First-principles data

At the r2SCAN meta-GGA level, KCoTe2 (potassium cobalt telluride) [R3m, #160] shows a volume of 26.5 Å³ per atom.
At the HISS level, ordered Cd0.2Zn0.8S0.6Te0.4 [R3m, #160] (ε_biax = +1.5% in the (11-20) plane) shows a volume of 24.6 Å³ per atom.
At the MACE-MPA-0 (machine-learned potential) level, MgSc2O4 (magnesium scandium oxide) [Cmcm, #63] shows a volume of 11.2 Å³ per atom.
At the MS0 level, Ca2LaTaO6 (calcium lanthanum tantalum oxide) [R-3, #148] shows a volume of 14.5 Å³ per atom.
At the r²SCAN+D3(BJ) level, ordered Sr0.5Ca0.5PdO3 [Amm2, #38] shows a volume of 11.6 Å³ per atom.
As measured, unstrained MoGe2 (Pnma) has a volume of 15.65 Å³/atom (diffraction). According to SevenNet-0 (machine-learned potential), beta-MoGe2 [I4/mmm] (-0.8% uniaxial strain along [001]) has a volume of 15.4 Å³ per atom.
In experiments on ZnTe (F-43m), the volume is 28.08 Å³/atom (diffraction). At the r2SCAN meta-GGA level, zinc telluride [P6_422, #181] shows a volume of 25.9 Å³ per atom.
According to DFT-LDA, ordered Sc0.5Al0.5N [P3m1, #156] (at a pressure of 2.5 GPa) has a volume of 11.7 Å³ per atom.
At the HSE06 hybrid DFT level, vanadium diarsenide [P6_422, #181] shows a volume of 15.0 Å³ per atom.
According to r2SCAN meta-GGA, TaTi2AlB (tantalum titanium aluminum boride) [P4/mmm, #123] has a volume of 15.6 Å³ per atom.
At the r2SCAN meta-GGA level, RbSnInCl6 (rubidium tin indium chloride) [P312, #149] shows a volume of 33.9 Å³ per atom.
At the HSE06 hybrid DFT level, V5Ga intermetallic [Cmmm, #65] shows a volume of 13.3 Å³ per atom.
At the DFT (PBEsol) level, ordered Hf0.25Zr0.75C [Pm-3m, #221] shows a volume of 12.6 Å³ per atom.
At the SevenNet-0 (machine-learned potential) level, ZrVRu2 [P4/mmm] shows a volume of 15.8 Å³ per atom.
According to DFT (PBEsol), Y3Zn intermetallic [P4/mmm, #123] has a volume of 26.5 Å³ per atom.
Experiment gives ZrO2 (Fm-3m) a volume of 11.34 Å³/atom (diffraction). According to DFT-LDA, fluorite zirconia has a volume of 10.7 Å³ per atom.